Simulation summary

TbB4 [P4/mbm]; BEEF-vdW; V/N: 10 A^3/atom [measured: volume = 10.22 Å³/atom (diffraction)]
BIBO (BiB3O6); rVV10; V/N: 11 A^3/atom [measured: volume = 11.13 Å³/atom (diffraction)]
rock salt MgS [Fm-3m]; optB86b-vdW; V/N: 18 A^3/atom [measured: volume = 17.61 Å³/atom (diffraction)]
OsCa3LiO6 [R-3c]; HSE06+D3; V/N: 12 A^3/atom [measured: volume = 12.17 Å³/atom (290 K, diffraction)]
C-type Sc2O3; optB86b-vdW; V/N: 12 A^3/atom [measured: volume = 11.92 Å³/atom (diffraction)]
c-Zr3N4 [I-43d]; HSEsol; V/N: 11 A^3/atom [measured: volume = 10.94 Å³/atom (diffraction)]
Cr5TlSe8 [C2/m]; MS2; V/N: 21 A^3/atom [measured: volume = 20.76 Å³/atom (diffraction)]
Sn2ZnNa2S6 [Fdd2]; DFT-PBEsol; V/N: 25 A^3/atom [measured: volume = 25.28 Å³/atom (293 K, diffraction)]
InBa3S4Cl [I4/mcm]; RPBE; V/N: 30 A^3/atom [measured: volume = 27.93 Å³/atom (296 K, diffraction)]
TaCaO2N [Pmc21]; MS2; V/N: 12 A^3/atom
Lu5Si3 [P63/mcm]; hybrid DFT (HSE06); V/N: 23 A^3/atom [measured: volume = 22.35 Å³/atom (diffraction)]
InI [Cmcm]; PET-MAD (a learned potential that was trained on r²SCAN), at its own relaxed structure and not DFT's; V/N: 37 A^3/atom [measured: volume = 37.35 Å³/atom (diffraction)]
alpha-NiS [P63/mmc]; AM05; V/N: 13 A^3/atom [measured: volume = 13.71 Å³/atom (300 K, diffraction)]
Sc2ZnS4 thiospinel; vdW-DF-cx; V/N: 20 A^3/atom
Ca5B3O9F [Cm]; vdW-DF3-opt2; V/N: 12 A^3/atom [measured: volume = 12.59 Å³/atom (diffraction)]
RbCaF3 [Pm-3m]; RPBE; V/N: 20 A^3/atom [measured: volume = 17.56 Å³/atom (diffraction)]